First-principles data

Compound & Symmetry & Method & Cell volume per atom [Å³/atom] & observed \\
\hline
silicon dioxide (SiO$_2$) & Pccn, #56 & non-SCC DFTB (tight binding) & 13 & SiO2 (P3221): volume = 12.55 Å³/atom (diffraction) \\
beryllium silicon nitride (BeSiN$_2$) & P$\bar{6}$m2, #187 & DFT-LDA & 9 & BeSiN2 (Pna21): volume = 8.36 Å³/atom (diffraction) \\